DFT results

HSE06@PBE gives CdZn3Se4 (Pmm2) (+2.4% biaxial strain in the (100) plane) a calculated direct gap Eg,dir of 1.494 eV. In the lab, CdZn3Se4 (alloy, F-43m) shows a band gap of 2.46 eV (film, 15 K, photoluminescence).
hybrid DFT (HSE06) predicts that thallium tetrachloroaluminate (I4/mcm) has a calculated direct gap Eg,dir of 4.801 eV.
AM05 gives InAl2Sb3 (P3m1) (+0.5% strain applied along the [1-100] axis) a calculated direct gap Eg,dir of 0.377 eV.
DFT-PBEsol predicts that cubic perovskite lead metastannate has a calculated direct gap Eg,dir of 2.596 eV. When PbSnO3 (Fd-3m) is measured, the band gap is 2.8 eV (powder, UV-vis diffuse reflectance).